Compound  Space group  Case  Method  Remark  Result  observed
(11$\bar{2}$0) InGaO$_2$ surface  R$\bar{3}$m  9.0 Å thick layer  TASK  -  ionization potential 3.88 eV  -
NbGe2  P6422  neutral Nb-on-Ge antisite, 27-atom cell, Ge-rich  DFT-HSE06  doubtful: it includes the strain energy of another functional's geometry  formation energy 2.50 eV  -
FeRu3Al12  Amm2  -  DFT-PBEsol  -  energy of mixing from FeAl3 and RuAl3 in the P42/mnm structure 3.956 meV/atom  -
Cs2Pt3Te4  Fmmm  -  SOGGA  doubtful: it includes the strain energy of another functional's geometry  formation energy -0.55 eV/atom  -
(11$\bar{2}$0) RbZnP surface  P6$_3$/mmc  10.1 Å thick layer  optPBE-vdW  doubtful: it includes the strain energy of another functional's geometry  surface energy 0.50 J/m2  -
Sc3PTe  P21/m  (010) surface, 5.8 Å film  DFT-HSE06  -  computed band gap 0.00 eV  -
MgMnRhPt  -  (110) film, about 9 Å thick  DFT-r2SCAN  -  work function 4.36 eV  -
Ba$_3$NiSb$_2$O$_9$  P$\bar{3}$m1  neutral copper at an interstitial site, 30-atom simulation cell  DFT-r2SCAN  doubtful: the moment doesn't fit the electron count, so bands are partly filled on this k-mesh  net spin moment of the cell 3.121 μB; largest spin moment on one atom 1.693 μB  -
B$_6$P$_5$N  P$\bar{6}$2m  -  vdW-DF  -  hole mass (harmonic mean over directions) 0.241 m_e  -
W$_4$PtCuAl$_{10}$  I4/mmm  iron substitutional on aluminum (next to 8 Al and 4 W), 5% Fe doping  PBEsol+DMFT  -  largest lasting moment of a d shell in the paramagnet 2.553 μB; largest instantaneous moment of a d shell 2.750 μB  -
(110) pyrite-type SiN$_2$ surface  -  6.3 Å thick layer  DFT-HSE06  -  ionization potential 6.35 eV  -
CdI2  P-3m1  -  MACE-MPA-0+D3(BJ) (machine-learned potential)  -  volume 35.2 Å³/atom  volume 35.47 Å³/atom (diffraction)
W$_3$NbMo$_2$Pt$_2$  I2$_1$2$_1$2$_1$  -  PET-OMAD-S (machine-learned potential)  -  transverse speed of sound in a polycrystal 2.206 km/s; elastic Debye temperature 296.5 K  -
CoNi6Ge  Amm2  far pair  PBEsol+DMFT  -  largest lasting moment of a d shell in the paramagnet 1.239 μB; largest instantaneous moment of a d shell 1.744 μB  -
In$_2$SbP  P$\bar{4}$m2  -  MACE-MPA-0 (machine-learned potential)  -  volume 31.2 Å³/atom  -
In$_8$GaSn$_6$  R$\bar{3}$  cadmium substitutional on indium (13-fold site), sublattice concentration 1/16  DFT-PBEsol  -  density of states within about 0.4 eV of the Fermi level 0.482 states/eV per atom  -
post-perovskite MgGeO$_3$  Cmcm  molybdenum substitutional on magnesium, sublattice concentration 1/6  DFT-r2SCAN  -  lattice constant a 2.836 Å; lattice constant b 9.548 Å; lattice constant c 7.013 Å; mean distance from the doped site to its 8 nearest neighbours 2.325 Å; change in volume per atom 4.406 %  -
(11$\bar{2}$0) Cd$_2$Hg$_2$STe$_3$ surface  R3m  4.5 Å thick layer  PET-MAD-S 1.6 (machine-learned potential)  -  surface energy 0.18 J/m2  -
Cu$_2$Al  I4$_1$/amd  -  vdW-DF3-opt1  -  computed band gap 0.00 eV  -
La$_6$As$_2$P$_3$Se  P$\bar{1}$  neutral antisite arsenic on the phosphorus sublattice (site 2 of 2), supercell size: 36 atoms, reference: pure elements  PET-OMat-S (machine-learned potential)  -  formation energy 0.10 eV  -
InAl$_3$As$_4$  Pmm2  silicon substitutional on aluminum (site 2 of 2), sublattice concentration 1/12  DFT-r2SCAN  -  lattice constant a 4.105 Å; lattice constant b 8.158 Å; lattice constant c 5.757 Å; mean distance from the doped site to its 4 nearest neighbours 2.426 Å; change in volume per atom -0.139 %  -
Hf$_2$GaC  R3m  germanium substitutional on gallium, sublattice concentration 1/7  DFT-HSE06  doubtful  substitution energy -0.21 eV  -
(001) ScPdGa surface  Pnma  15.0 Å thick layer  DFT-PBEsol  -  density of states within about 0.2 eV of the Fermi level 0.730 states/eV per atom  -
Pd2CuIn  I4/mmm  (100) surface, 6.1 Å film  PET-OMat-S (machine-learned potential)  -  surface energy 1.22 J/m2  -